## RuCuAl₄ intermetallic (I422), (100) surface plane, thickness t = 9.0 Å
vdW-DF-C09 results
DOS near EF (about ±0.2 eV): 0.565 states/eV per atom

## Li₂ZrMoO₆ (lithium zirconium molybdenum oxide) (R3̄), (112̄0) surface plane, thickness t = 5.1 Å
LDA results
EA: 3.81 eV

## Al₅P₄As (I4̄), (100) surface plane, thickness t = 8.7 Å
PBE+D3(BJ) results
EA: 4.66 eV

## FeNiB2 (P21/m), (010) surface, 9.0 Å film
PBEsol results
remark: doubtful
mean nearest-neighbor separation: 1.920 Å
film thickness measured between the outermost atomic centers: 7.450 Å
separation of the closest pair of atoms: 1.757 Å

## Si₃C₂Sn (P3m1), (112̄0) surface plane, thickness t = 5.3 Å
rev-vdW-DF2 results
vacuum work function: 4.76 eV

## W5Mo2C7 (Cm), neutral H interstitial, 42-atom cell, from the pure elements
r2SCAN+D3(BJ) results
remark: doubtful: it includes the strain energy of another functional's geometry
formation energy E_f: 0.52 eV

## LaSi₂TaO₈ (I4̄m2)
PBEsol results
bulk elastic modulus: 194 GPa

## VSnS₄ (vanadium tin sulfide) (P2/m)
optB88-vdW results
remark: doubtful: it includes the strain energy of another functional's geometry
ΔHf: -0.70 eV per atom

## In₃GaP₂Sb₂ (Fmm2)
PBEsol results
bulk elastic modulus: 55 GPa

## CsKF₂ (cesium potassium fluoride) (P4/mmm), substitutional Sr on the Cs site (Sr_Cs), 1 out of 8
PBE results
cell parameter a: 4.134 Å
c: 5.819 Å
doped-site bond distance d_avg, averaged over the 6 nearest neighbours: 2.485 Å
change in cell volume per atom: -0.137 %

## CoNi₂Al₃ intermetallic (P2₁/m)
PET-OMat-S (machine-learned potential) results
modulus of rigidity (Hill average): 69.73 GPa
aggregate Young's modulus Y (VRH): 182.8 GPa

## aluminum antimonide (F4̄3m), (110) surface plane, thickness t = 17.6 Å
r2SCAN results
EA: 4.12 eV
experimental value: electron affinity 3.6 eV ((110) face, photoelectric threshold minus the band gap)

## Cd3STe2 (I-4m2), (100) surface, 6.8 Å film
PBE results
mean nearest-neighbor separation: 2.684 Å
film thickness measured between the outermost atomic centers: 5.123 Å
separation of the closest pair of atoms: 2.533 Å

## CuSnO₂ (copper tin oxide) (P4mm), ultrathin sheet, 1 ML
PBE+D3 results
ΔHf: -0.63 eV per atom

## MgHgSeTe (R3m)
r2SCAN results
remark: doubtful: the gap is so narrow that the bands may be crossed or inverted
calculated Eg^dir: 0.071 eV

## rutile molybdenum dioxide, (001) surface plane, thickness t = 6.7 Å
WC results
DOS near EF (about ±0.2 eV): 0.238 states/eV per atom

## TaMoN₂ (tantalum molybdenum nitride) (P3̄m1), (101̄0) surface plane, thickness t = 7.4 Å
LDA results
surface energy γ: 2.56 J/m2

## YPaO₄ (yttrium protactinium oxide) (I4₁/amd)
SevenNet-0 (machine-learned potential) results
ΔHf: -3.74 eV per atom

## Pt₂Cu₂Te₃S (I4/mmm)
PBEsol results
remark: doubtful: the cell and its end members may not have kept one structure
mixing energy relative to PtCuTe₂ and PtCuS₂ in the P4/mmm structure: 61.57 meV/atom

## InCu₃O₂ (indium copper oxide) (R3̄m)
RPBE results
remark: doubtful: it includes the strain energy of another functional's geometry
ΔHf: -0.32 eV per atom

## LaPd₂Ge₂ (lanthanum palladium germanide) (I4/mmm), substitutional Ga on the Ge site (Ga_Ge), 25% Ga doping
rSCAN results
DOS near EF (about ±0.4 eV): 0.587 states/eV per atom

## BiSbTe₃ (R3m), ultrathin sheet, 1 ML
PBE+D3(BJ) results
EA: 4.23 eV

## rock-salt strontium oxide
PBEsol results
atomic volume: 16.9 Å³ per atom
experimental value: volume 17.19 Å³/atom (298 K, diffraction)

## La2CoNi7Zn2 (P-6m2)
SCAN results
remark: doubtful: it includes the strain energy of another functional's geometry
mixing energy relative to LaNi₄Zn and LaCo₄Zn in the P6̄m2 structure: 11.27 meV/atom